With PET-OMat-S+D3(BJ) (machine-learned potential), we obtain for C6H10Cl4N4Pt in P-1 (at 1 GPa) a volume of 11.6 Å³ per atom. As measured, C6H10Cl4N4Pt (P-1) at ambient pressure has a volume of 12.77 Å³/atom (293 K, diffraction).